First-principles data

Hf2CH (R-3m) by PET-OMat-S (machine-learned potential) → energy of formation -0.68 eV/atom
CdZn4S4Se (R3m) by DFT (PBEsol) → hole mass (harmonic mean over directions) 0.345 m_e
InSnTe2 (P4/mmm), +1% biaxial strain in the (001) plane by DFT (LDA) → computed band gap 0.00 eV
marcasite-type RuSb2 (Pnnm), -2% biaxial strain in the (001) plane by DFT (r2SCAN) → lattice constant a 5.858 Å, lattice constant b 6.579 Å, lattice constant c 3.253 Å, density 9.129 g/cm³, mean distance to the nearest neighbour 2.594 Å, shortest distance from Ru to its first shell of neighbours 2.594 Å; vs experiment: RuSb2 (Pnnm): a = 5.951, b = 6.674, c = 3.179 Å (X-ray diffraction, on the paper's own axes); unstrained RuSb2 (loellingite, Pnnm): density = 9.063 g/cm³ (298 K)
Pb2FeN2 (I4/mmm) by r²SCAN+rVV10 → density of states within about 0.2 eV of the Fermi level 0.344 states/eV per atom, largest spin moment on one atom 3.301 μB
zinc-blende GaSb, +0.75% biaxial strain in the (110) plane by DFT (PBEsol) → lowest optical phonon at the zone centre (negative if imaginary) 222.2 cm⁻¹
Y3Rh2CoGa8 (Immm) by DFT (PBE) → net moment 0.04 μB/atom
TaNb3As2P2 (Cm), -2% biaxial strain in the (001) plane by DFT (r2SCAN) → longest distance from Ta to its first shell of neighbours 2.593 Å, strain normal to the (001) plane 1.754 %
CuAl5 (Pmmn) by DFT (r2SCAN) → density of states within about 0.4 eV of the Fermi level 0.368 states/eV per atom
PdPt3Ge2Si2 (Pm) by DFT (PBE) → density of states within about 0.2 eV of the Fermi level 0.254 states/eV per atom
La2RuAlO6 (C2/m) by DFT (PBE) → net moment 0.10 μB/atom
Li4PCl (R-3m) by DFT (r2SCAN) → computed smallest direct gap 1.196 eV